Crystal & Space group & System & experiment & Method & Atomic volume [Å³/atom] \\
\hline
BaCaYSbO$_6$ & F-43m, No. 216 & - & - & PBE & 14.8 \\
disilicon dinitride oxide & Cmc2$_1$, No. 36 & (010)-plane biaxial strain: -1.2% & unstrained Si2N2O (Cmc21): volume 11.82 Å³/atom (diffraction) & PET-OMAD-S+D3(BJ) (machine-learned potential) & 11.5 \\
PdIrGe & P4/nmm, No. 129 & - & - & PBE & 16.1 \\
GaAlN$_2$ & R3m, No. 160 & R3m ordered phase, 50% dissimilar pairs & - & SevenNet-0 (machine-learned potential) & 11.2 \\